Calculated properties

According to DFT (PBE), MgZnS2 in Cm (-1.2% biaxial strain in the (001) plane) has a volume of 21.3 Å³/atom. At the SCAN level, Co4GeSi3 in R3 (-2.25% biaxial strain in the (0001) plane) shows a volume of 10.5 Å³/atom. At the SevenNet-0+D3(BJ) (machine-learned potential) level, Al8P5As3 in #6 shows a volume of 21.2 Å³/atom. According to optB88-vdW, CuSbPI in #156 has a volume of 25.2 Å³/atom. At the DFT (PBE) level, rocksalt ZrN in #225 shows a volume of 12.0 Å³/atom. When it is measured, the volume is 11.99 Å³/atom (diffraction). At the DFT (PBEsol) level, BaAl2NbO6 in #155 shows a volume of 10.8 Å³/atom. According to DFT (PBEsol), Sr2TiSnO6 in P4/mmm has a volume of 12.6 Å³/atom. According to DFT (PBE), fluorite-type CoSi2 in #225 (under an applied pressure of 3 GPa) has a volume of 12.6 Å³/atom. In the lab, CoSi2 (Fm-3m) at ambient pressure shows a volume of 12.87 Å³/atom (diffraction). At the PET-OMat-S (machine-learned potential) level, SnGeTe2 in #6 (+1% (001) biaxial strain) shows a volume of 31.9 Å³/atom. At the PET-OMAD-S (machine-learned potential) level, MoZr5N6 in #187 shows a volume of 11.4 Å³/atom. At the DFT-LDA level, berndtite (SnS2) in #164 (-2.4% (0001) biaxial strain) shows a volume of 21.2 Å³/atom. According to DFT (PBE), Zr3Hf2S10 in #139 (under an applied pressure of 1.5 GPa) has a volume of 20.0 Å³/atom. At the DFT (PBE) level, TiTaC2 in #166 shows a volume of 10.7 Å³/atom. According to SevenNet-l3i5 (machine-learned potential), rhombohedral Ca3SiO5 has a volume of 14.0 Å³/atom. Experiment gives it a volume of 13.10 Å³/atom (diffraction). According to PBEsol+U, MgZnSe2 in P3m1 (+1% uniaxial strain along [1-100]) has a volume of 24.4 Å³/atom. According to DFT (PBEsol), Pb2ZrTiO6 in R3m has a volume of 13.3 Å³/atom.